RPA@r2SCAN predicts that CdI2-type SiS2 has a heat of formation of -0.79 eV per atom. Experiment gives SiS2 (Ibam) a formation enthalpy of -250 kJ/mol (298 K, thermochemical tables).
DFT-PBEsol gives Co2NbGe2 (P4/mbm) a heat of formation of -0.25 eV per atom.
DFT-PBEsol gives Co3Pt7 (C2/m) a heat of formation of -0.06 eV per atom.
DFT-PBEsol predicts that Sr3Mg2Li2As4 (P-3m1) has a heat of formation of -1.00 eV per atom.
RPA@r2SCAN gives SnHgS2 (P-3m1) (remark: doubtful: it includes the strain energy of another functional's geometry) a heat of formation of -0.43 eV per atom.
DFT-r2SCAN gives MnNbO3 (R-3) a heat of formation of -2.45 eV per atom.
BLYP gives W3MoN4 (Fmm2) (remark: doubtful: it includes the strain energy of another functional's geometry) a heat of formation of -0.28 eV per atom.
r2SCAN+rVV10 gives HfNiSi3 (Cmmm) a heat of formation of -0.56 eV per atom.
DFT-HSE06 predicts that PdNi3S4 (P-43m) (remark: doubtful: it includes the strain energy of another functional's geometry) has a heat of formation of -0.07 eV per atom.
DFT-HSE06 gives ordered MgS0.6Se0.4 (Immm) (remark: doubtful: it includes the strain energy of another functional's geometry) a heat of formation of -1.51 eV per atom.
DFT-HSE06 predicts that Nb2VW3 (P4/mmm) has a heat of formation of -0.03 eV per atom.
DFT-r2SCAN gives NbMoSe4 (Pmma) (remark: doubtful: it includes the strain energy of another functional's geometry) a heat of formation of -0.85 eV per atom.
DFT-r2SCAN gives Mn2C (Pnnm) a heat of formation of -0.12 eV per atom.
DFT-PBEsol predicts that W2RuCo2Si4 (P3m1) has a heat of formation of -0.29 eV per atom.
MACE-MPA-0 (machine-learned potential) predicts that ErAsO4 (I41/a) has a heat of formation of -2.55 eV per atom.
TM gives ordered Mg0.25Hg0.75S (R3m) a heat of formation of -0.45 eV per atom.
DFT-PBEsol gives BaScPd2Sb2 (P-3m1) a heat of formation of -1.01 eV per atom.
DFT-HSE06 predicts that ZrSn3S7Te (P3m1) (remark: doubtful: it includes the strain energy of another functional's geometry) has a heat of formation of -0.66 eV per atom.
SevenNet-0 (machine-learned potential) gives Sc3IrO (R-3c) a heat of formation of -1.57 eV per atom.
PET-OMat-S (machine-learned potential) predicts that Sc2IrCo (I4_1/amd) has a heat of formation of -0.70 eV per atom.
DFT (LDA) predicts that Ba2IrHgN (P4/mmm) has a heat of formation of -0.70 eV per atom.
PET-OMat-S (machine-learned potential) predicts that HgMgTe2 (P3m1) has a heat of formation of -0.51 eV per atom.
DFT (LDA) predicts that In3HfRh8 (P3m1) (remark: doubtful: it includes the strain energy of another functional's geometry) has a heat of formation of -0.22 eV per atom.
SCAN predicts that La3LuSc2O9 (P3m1) (remark: doubtful: it includes the strain energy of another functional's geometry) has a heat of formation of -3.70 eV per atom.